First-principles data

## monoclinic Zn₄CdSe₂Te₃ in Cm
HISS results
calculated band gap: 2.1 eV

## Mg2GeSiO6 in P21/c
hybrid DFT (HSE06) results
calculated band gap: 6.3 eV

## rhombohedral CsICl₆ in R3̄m
hybrid DFT (HSE06) results
calculated band gap: 3.1 eV

## orthorhombic Au₃Pd₄ in Immm, (010) surface, 5.9 Å film
hybrid DFT (HSE06) results
calculated band gap: 0.0 eV

## TaNb3Ru4 in P4/mmm, (110) surface, 4.3 Å film
HSE12s results
calculated band gap: 0.0 eV

## monoclinic Sc₈Te₁₁Se in C2
HLE17 results
calculated band gap: 0.5 eV

## CuWTa₂, (110) thin film, about 9 Å thick, with Pt for the outermost Cu
hybrid DFT (HSE06) results
calculated band gap: 0.0 eV

## orthorhombic FeMnB₃ in Cmcm, (001) surface, 5.9 Å film
r²SCAN+rVV10 results
calculated band gap: 0.0 eV

## orthorhombic Sr₆SiGeO₂ in Pmn2₁
hybrid DFT (HSE06) results
calculated band gap: 0.8 eV

## monoclinic ZnSnO₂ in Pm, (010) surface, 5.1 Å film
HSE03 results
calculated band gap: 2.0 eV

## LaPd2Zn2 in Fmmm
DFT (PBEsol) results
calculated band gap: 0.0 eV

## TiMoVO6 in P42nm
HISS results
calculated band gap: 0.0 eV

## orthorhombic Ag₅Pt₂Ni₂ in Immm
DFT (PBEsol) results
calculated band gap: 0.0 eV

## Ta3NbN5 in Cm
DFT (r2SCAN) results
calculated band gap: 0.0 eV

## orthorhombic Au₂ScSi in Cmcm, (110) surface, 11.1 Å film
r²SCAN+SOC results
calculated band gap: 0.0 eV

## tetragonal Ga₄V₂Hf in I4/mmm, (101) surface, 16.0 Å film
hybrid DFT (HSE06) results
calculated band gap: 0.0 eV
expt.: bulk Ga4V2Hf (I4/mmm): band gap 0 eV (a metal, no gap)